Q: What does PBEsol give for NaSbF6 (Fm-3m) (under 1.5 GPa) (remark: without LO-TO splitting)?
A: The highest zone-center phonon frequency is 647 cm⁻¹.

Q: What does PET-OMAD-S (machine-learned potential) give for L21 InAu2Hf?
A: The shear modulus (Hill average) is 26.43 GPa, the Young's modulus (Hill average) is 74.51 GPa, the elastic constant C11 is 149.3 GPa, the elastic constant C12 is 131.7 GPa, the elastic constant C44 is 52.88 GPa and the Poisson's ratio (Hill average) is 0.410.

Q: What does PBEsol give for PbFCl-type BaFBr?
A: The mean electron effective mass is 0.51 electron masses.

In experiments on unstrained Ir (Fm-3m), the volume is 14.15 Å³/atom (diffraction).
Q: What does PBEsol give for face-centered cubic Ir (+1.2% [001] uniaxial strain)?
A: The volume is 14.1 Å³ per atom.

Task: estimate the PET-OMat-S (machine-learned potential) result for CrTiC2 (R-3m).
Answer: shear modulus (Hill average) 166.3 GPa, Young's modulus (Hill average) 402.6 GPa, elastic constant C11 439.7 GPa, elastic constant C12 116.6 GPa, elastic constant C13 133.3 GPa and elastic constant C33 440.5 GPa

Task: estimate the PBEsol result for L12 ScGa3 (Pm-3m) (remark: without LO-TO splitting).
Answer: highest zone-center phonon frequency 257 cm⁻¹

Q: What does PBEsol give for GaAlP2 (P3m1) (-1% uniaxial strain along [0001])?
A: The elastic constant C33 is 183.5 GPa, the elastic constant C44 is 38.71 GPa, the energy relative to the unstrained cell is 1.061 meV/atom, the uniaxial stress, positive in tension is -1.661 GPa, the Poisson's ratio (Hill average) is 0.271 and the longitudinal speed of sound in a polycrystal is 6.809 km/s.

Q: What does MACE-MPA-0 (machine-learned potential) give for VZrC2 (R3m) (remark: without LO-TO splitting)?
A: The highest zone-center phonon frequency is 635 cm⁻¹.